Computed values

Compound	Symmetry	Functional	Result	experiment
delafossite CuAlO2	R-3m	PBE0	lattice constant a 2.855 Å; lattice constant c 16.928 Å	a = 2.863, c = 16.979 Å (diffraction)
TaTlS$_{3}$	Pnma	revTPSS	lattice constant a 9.260 Å; lattice constant b 3.479 Å; lattice constant c 14.322 Å	a = 9.228, b = 3.503, c = 14.209 Å (diffraction, on the paper's own axes)
kagome Sn$_{2}$Fe$_{3}$	R$\bar{3}$m	B3LYP	lattice constant a 5.463 Å; lattice constant c 21.031 Å	a = 5.344, c = 19.845 Å (rhombohedral)
neodymium ditelluride	P4/nmm	vdW-DF2	lattice constant a 4.689 Å; lattice constant c 9.404 Å	a = 4.377, c = 9.06 Å (Cu2Sb type)
D03-ordered triiron aluminide	-	vdW-DF-cx	lattice constant a 5.678 Å	a = 5.791 Å
Ba2GaSe4	P21/c	BEEF-vdW	lattice constant a 13.460 Å; lattice constant b 6.560 Å; lattice constant c 21.179 Å; cell angle β 104.56 degrees	a = 13.239, b = 6.431, c = 20.643 Å (single crystal, single-crystal X-ray diffraction, on the paper's own axes)
9R-barium ruthenium trioxide	-	vdW-DF3-opt2	lattice constant a 5.725 Å; lattice constant c 21.608 Å	a = 5.737, c = 21.593 Å (9-layer polytype, single crystal, 90 K, single-crystal X-ray diffraction)
Li3N	P6/mmm	B3LYP	lattice constant a 3.603 Å; lattice constant c 3.842 Å	a = 3.658, c = 3.873 Å (time-of-flight powder neutron diffraction)